Ge₂SiN₄ (No. 74) by PET-OMAD-S (machine-learned potential) -> mean phonon thermal conductivity κ_ph at a temperature of 300 K 56.72 W m-1 K-1, Tr(κ_L)/3 at 300 K with zero isotopic mass variance 61.47 W m-1 K-1
Ga2AlPAs2 (P3m1), -0.75% biaxial strain in the (0001) plane by PET-OMat-S (machine-learned potential) -> mean phonon thermal conductivity κ_ph at a temperature of 300 K 28.84 W m-1 K-1, lattice thermal conductivity κ_⊥ (normal to c) at 300 K 31.86 W m-1 K-1, lattice thermal conductivity parallel to c (300 K) 22.79 W m-1 K-1, Tr(κ_L)/3 at 300 K with zero isotopic mass variance 29.26 W m-1 K-1
Al₃As₂Sb (No. 119), external pressure of 4 GPa by PET-OMAD-S (machine-learned potential) -> mean phonon thermal conductivity κ_ph at a temperature of 300 K 25.98 W m-1 K-1, lattice thermal conductivity κ_⊥ (normal to c) at 300 K 29.22 W m-1 K-1, Tr(κ_L)/3 at 300 K with zero isotopic mass variance 26.27 W m-1 K-1
MgCd2Hg2Te5 (Imm2) by PET-OMAD-S (machine-learned potential) -> mean phonon thermal conductivity κ_ph at a temperature of 300 K 0.851 W m-1 K-1, Tr(κ_L)/3 at 300 K with zero isotopic mass variance 0.855 W m-1 K-1
ordered Sn₀.₅Si₀.₅O₂ (No. 113) by PET-MAD-S 1.6 (machine-learned potential) -> mean phonon thermal conductivity κ_ph at a temperature of 300 K 15.73 W m-1 K-1, lattice thermal conductivity κ_⊥ (normal to c) at 300 K 13.45 W m-1 K-1, lattice thermal conductivity parallel to c (300 K) 20.29 W m-1 K-1, Tr(κ_L)/3 at 300 K with zero isotopic mass variance 16.27 W m-1 K-1
zinc-blende CdTe (F-43m) by PET-MAD-S 1.6+D3(BJ) (machine-learned potential) (remark: doubtful) -> mean phonon thermal conductivity κ_ph at a temperature of 300 K 5.040 W m-1 K-1, Tr(κ_L)/3 at 300 K with zero isotopic mass variance 5.149 W m-1 K-1; vs experiment: thermal conductivity 7.5 W/(m K) (300 K)
ordered In₀.₂₅Ga₀.₂₅Al₀.₅P (No. 111) by PET-OMat-S+D3(BJ) (machine-learned potential) -> mean phonon thermal conductivity κ_ph at a temperature of 300 K 30.11 W m-1 K-1, lattice thermal conductivity κ_⊥ (normal to c) at 300 K 31.89 W m-1 K-1, lattice thermal conductivity parallel to c (300 K) 26.54 W m-1 K-1, Tr(κ_L)/3 at 300 K with zero isotopic mass variance 30.42 W m-1 K-1
ordered Mg₀.₇₅Zn₀.₂₅O (No. 215), external pressure of 4 GPa by PET-OMAD-S (machine-learned potential) -> mean phonon thermal conductivity κ_ph at a temperature of 300 K 37.91 W m-1 K-1, Tr(κ_L)/3 at 300 K with zero isotopic mass variance 40.98 W m-1 K-1